Calculated properties

Ba2FeTiO6 (space group I4/mmm) by GGA-PBE -> largest atomic moment 2.77 μB, magnetisation 0.00 T, lead of parallel spins over the best other order -20.7 meV per magnetic atom
Ba2TiPoO6 (space group Fm-3m) by HSE06 with spin-orbit coupling -> excess of the least direct gap over the band gap by HSE06 with spin-orbit coupling 0.00 eV, narrowing of HSE06's band gap by spin-orbit coupling 0.79 eV
LaGaO3 (space group I4/mcm) by r²SCAN -> density 7.26 g/cm³, energy above competing phases 6 meV/atom, cohesive energy 6.02 eV/atom; vs experiment: LaGaO3 (perovskite, Pnma): density 7.208 g/cm³ (from unit-cell volume)
PbSO4 (space group Cmcm) by DD-r2SCANH with spin-orbit coupling -> excess of the least direct gap over the band gap by DD-r2SCANH 0.07 eV
LuZnAl (space group R-3m) by r²SCAN -> volume 18.4 Å³ per atom
SiCl2 (space group R-3) by r2SCAN+D4 -> volume 28.9 Å³ per atom; vs experiment: SiCl2 (C2/c): volume 30.35 Å³/atom (293 K, diffraction)
CeSnI6 (space group P-31c) by r2SCAN+rVV10 -> volume 42.1 Å³ per atom
Rb2MnF6 (space group P63mc) by r2SCAN+U (remark: the magnetic order is undecided) -> magnetic moment 0.33 μB per atom
VMo3Si8 (space group P4/mmm) by r²SCAN -> formation energy -0.45 eV per atom
PrNi4Ge (space group Cmmm) by GGA-PBE -> volume 14.8 Å³ per atom
U4O9 (space group Pm-3m) by r2SCAN+U -> magnetic moment 0.46 μB per atom
Rb3Cr(O2)4 (space group I-42m) by PBEsol+DMFT at 600 K -> magnetic ions' share of the states at the poorer edge of that gap 81 %
Re2RuOs (space group Imm2) by r²SCAN -> density 19.40 g/cm³, cohesive energy 7.46 eV/atom, states at Fermi level 0.66 per eV per atom
CsAgF4 (space group I4/mcm) by r2SCANh -> magnetic moment 0.00 μB per atom
NiAs-type ZrTe (space group P63/mmc) by r2SCAN+D4 -> magnetic moment 0.00 μB per atom
Tl3TaS4 (space group I-43m) by r2SCAN with spin-orbit coupling -> Rashba coefficient of the conduction edge in r2SCAN 0.00 eV Å, valley splitting of the valence edge in r2SCAN 0.000 meV